Calculated properties

| compound | space group | case | theory | remark | top zone-centre optical mode [cm^-1] | experiment |
|---|---|---|---|---|---|---|
| C54 Al$_2$Ru | - | - | AM05 | without LO-TO splitting | 475 | - |
| C$_3$Si | P3m1 | +3.6% [0001]/[1-100] shear strain | DFT-PBEsol | without LO-TO splitting | 1104 | - |
| wurtzite InN | P63mc | - | DFT (r2SCAN) | without LO-TO splitting | 571 | InN (F-43m): highest zone-centre phonon = 457 cm⁻¹ (film, Raman scattering) |
| cubic NbN | - | - | DFT-PBEsol | without LO-TO splitting | 405 | - |